Calculated properties

crystal & symmetry & case & observed & functional & theoretical bandgap [eV] \\
\hline
tetragonal SrLaVO$_{4}$ & I4mm, no. 107 & - & - & PBEsol+DMFT & 0.00 \\
hexagonal lanthanum fluoride selenide (LaSeF) & P6$_{3}$/mmc, no. 194 & +2% (0001) biaxial strain, out-of-plane dimension fixed & unstrained LaSeF (P63/mmc): band gap 2.81 eV (powder, diffuse reflectance) & HSE06@PBE & 2.85 \\
ordered Ac$_{2}$Si$_{0.5}$Ge$_{0.5}$I$_{2}$ & P2/m & - & - & rev-vdW-DF2 & 0.36 \\
rhombohedral NaNCO & R3m, no. 160 & (0001)-plane biaxial strain: -2.4% & - & GW (G₀W₀@PBE) & 7.67 \\
rhombohedral Sr$_{2}$TiBiS$_{6}$ & R$\bar{3}$, no. 148 & - & - & PBEsol & 0.00 \\
triclinic C$_{7}$H$_{8}$O$_{2}$Te & P$\bar{1}$, no. 2 & ε_[010] = +0.75%, uniaxial & - & HSE06+D3 & 3.01 \\
monoclinic CuCo$_{4}$Ni$_{3}$ & C2/m, no. 12 & - & - & PBEsol+DMFT & 0.00 \\
orthorhombic La$_{4}$Bi$_{3}$Te & Pmmm, no. 47 & - & - & PBEsol & 0.00 \\
orthorhombic Rb$_{2}$K$_{2}$Cd$_{2}$SnSi & Amm2, no. 38 & - & - & HSE06 & 0.47 \\
α-GaAgO$_{2}$ & - & - & optical gap 2.4 eV (powder, optical onset) & PBEsol & 0.65 \\
CaHgGe & P63mc & - & - & LDA & 0.00 \\
tetragonal Co$_{2}$NiAl$_{3}$ & P4/mmm, no. 123 & - & - & rSCAN & 0.00 \\
orthorhombic Mg$_{2}$MoO$_{5}$ & Cmcm, no. 63 & at 10 gigapascals & - & HSE06 & 3.03 \\
trigonal CoMn & P3m1, no. 156 & +2.4% (10$\bar{1}$0) biaxial strain, out-of-plane dimension fixed & - & LDA & 0.00 \\
TlRbLa2O4 & P-6m2 & on the lattice of CsRbLa2O4 & - & DSH & 3.62 \\
orthorhombic Fe$_{2}$AlB$_{2}$ & Cmmm, no. 65 & spin-parallel state & Fe2AlB2 (Cmmm): band gap 0 eV (metallic, no gap) & WC & 0.00 \\
B1 scandium monoselenide & - & (111)-plane biaxial strain: -4.5% & - & TASK & 0.00 \\
monoclinic C$_{8}$H$_{18}$N$_{2}$O$_{4}$ & C2/m, no. 12 & at 1 gigapascals & - & evGW0@r2SCAN & 8.59 \\
monoclinic CsKGe$_{2}$H$_{6}$ & Pm, no. 6 & at the lattice parameters of RbKGe$_{2}$H$_{6}$ & - & LDA & 1.85 \\
cubic MgIrAgIn & P$\bar{4}$3m, no. 215 & - & - & MS-PBEl & 0.00 \\
Sn$_{2}$GeSe$_{6}$ & - & two-dimensional crystal & - & PBEsol & 0.33 \\
Ru2IrO6 & P-3m1 & -1.6% biaxial strain in the (0001) plane & - & HSE06 & 0.00 \\
ZrTiV3Co & R3m & - & - & r2SCAN+rVV10 & 0.00 \\
TiW2S8 & P-3m1 & on the lattice of HfW2S8 & - & rev-vdW-DF2 & 0.33 \\
hexagonal krypton (Kr) & P6$_{3}$/mmc, no. 194 & - & Kr (solid, Fm-3m): band gap 11.7 eV (20 K, optical absorption) & SCAN0 & 9.78 \\
tetragonal potassium niobium oxide & - & +2% (110) biaxial strain, out-of-plane dimension fixed & - & DD-RSH-CAM & 3.76 \\
Sn2Cd4Se3Te3 & Cm & - & - & CAM-B3LYP & 3.54 \\
hexagonal germanium(II) oxide (GeO) & P6$_{3}$mc, no. 186 & - & - & HSE06 & 2.10 \\
trigonal Al$_{2}$TeO$_{6}$ & P$\bar{3}$1m, no. 162 & (11$\bar{2}$0)-plane biaxial strain: +3% & - & HLE16 & 1.37 \\
tetragonal Mn$_{3}$PtN & P$\bar{4}$m2, no. 115 & - & - & optB88-vdW & 0.00 \\
monoclinic C$_{4}$H$_{9}$NO$_{4}$Te & Pc, no. 7 & - & - & RS-DDH & 6.03 \\
orthorhombic beryllium silicon nitride (BeSiN$_{2}$) & Pca2$_{1}$, no. 29 & - & - & r2SCAN & 5.31 \\